DFT results

| compound | space group | system | method | calculated minimum direct band gap [eV] | measured |
|---|---|---|---|---|---|
| In2AlN3 | P3m1 | uniaxial [0001] strain of -1% | HSE06 | 1.426 | - |
| ordered In0.5Ga0.25Al0.25Sb0.75As0.25 | P1 | (001) in-plane biaxial strain of +2% | mTASK | 0.757 | - |
| CdCN2 (cadmium carbodiimide) | I-42d | +1.5% biaxial strain parallel to (100), zero out-of-plane strain | PBEsol | 2.768 | - |
| Ba2YAsO6 | Fm-3m | keeping the Ba2ScAsO6 lattice | DD-RSH-CAM | 7.573 | - |
| B3As2Sb | P3m1 | - | r2SCANh | 2.293 | - |
| c-boron nitride | - | uniaxial [111] strain of +3.6% | DD-RSH-CAM | 10.45 | BN (hexagonal layered, P63/mmc): smallest direct gap = 6.36 eV (film, 300 K, photocurrent excitation spectroscopy) |
| Ba2AlNbO6 | Fm-3m | +2.4% uniaxial strain along [111], other dimensions held | r2SCAN | 3.375 | - |
| M-yttrium orthotantalate | - | pressure: 3 GPa | r2SCAN | 4.808 | YTaO4 (C2/c) at ambient pressure: optical gap = 5.0 eV (single crystal, absorption edge from Tauc plots of polarized transmittance) |